Nd2TeO6 (P212121): theory against experiment

Volume. Calculations give 14.46 Å³/atom with r²SCAN. In the lab it is 14.28 Å³/atom (293 K, diffraction).

Formation energy. Calculations give -2.702 eV/atom with r²SCAN. Measurements give -2426 kJ/mol, or -2.794 eV per atom (formation enthalpy, at 298 K, from vapour pressures and drop calorimetry).